Simulation summary

Task: estimate the optB88-vdW result for a 2D sheet of Pt2SSe3 in Pm, monoclinic (2-layer stack) (remark: doubtful).
Answer: electron affinity 5.16 eV

Q: What does hybrid DFT (HSE06) give for the (001) facet of Si (H-passivated thin film, t = 10.9 Å)?
A: The electron affinity is 3.57 eV.

Q: What does PBEsol+D3 give for a (10-10) surface slab of ZnTe (thickness ≈ 7 Å, Se substituted for the outermost Te)?
A: The electron affinity is 3.65 eV.

Q: What does DFT (PBE) give for the (11-20) surface of MgSnSSe in R3m (5.9 Å film)?
A: The electron affinity is 3.29 eV.

Task: estimate the DFT (r2SCAN) result for the (100) facet of Cu2GeTe3 in Imm2, orthorhombic (t_film = 4.3 Å).
Answer: electron affinity 4.10 eV

Task: estimate the PBE+D3(BJ) result for a 2D sheet of berndtite (SnS2) in P-3m1, trigonal (2-layer stack).
Answer: electron affinity 5.22 eV
As measured, SnS2 (P-3m1) has an electron affinity of 4.16 eV (single crystal, 300 K, slight surface contamination, possible band bending, XPS and IPES).

Task: estimate the hybrid DFT (HSE06) result for a sheet of Al3InGa2TeSe5 (remark: doubtful).
Answer: electron affinity 3.58 eV

Q: What does DFT (PBE) give for the (110) facet of InP (t_film = 4.2 Å)?
A: The electron affinity is 3.57 eV.
Experiment gives it an electron affinity of 4.4 eV ((110) face, derived from the photoelectric threshold).

Task: estimate the DFT (LDA) result for a sheet of CrSiS3 (remark: not the ground state).
Answer: electron affinity 5.06 eV

Task: estimate the DFT (LDA) result for the (001) facet of AlSc2N3 in Immm, orthorhombic (t_film = 18.3 Å).
Answer: electron affinity 3.13 eV

Task: estimate the PBE+D3(BJ) result for a 2D sheet of BiSbS3 in Cm, monoclinic (1L nanosheet) (remark: doubtful).
Answer: electron affinity 4.84 eV

Q: What does HSE06@PBE give for a 2D sheet of In2TeSe in P3m1, trigonal (1L nanosheet) (remark: doubtful)?
A: The electron affinity is 4.23 eV.

Task: estimate the DFT (PBE) result for the (11-20) facet of Si2GeSn in R3m, rhombohedral (H-passivated thin film, t = 4.1 Å).
Answer: electron affinity 3.00 eV

Q: What does DFT (LDA) give for a 2D sheet of Sn2S3Se in C2/m, monoclinic (2-layer stack)?
A: The electron affinity is 5.42 eV.

Task: estimate the DFT (PBEsol) result for the (11-20) surface of RbAsF6 in R-3 (11.4 Å film).
Answer: electron affinity 4.20 eV

Task: estimate the DFT (PBE) result for the (10-10) facet of hexagonal CdS (t_film = 7.2 Å).
Answer: electron affinity 4.22 eV
Experimentally, CdS (P63mc) has an electron affinity of 4.8 eV (single crystal, photoemission).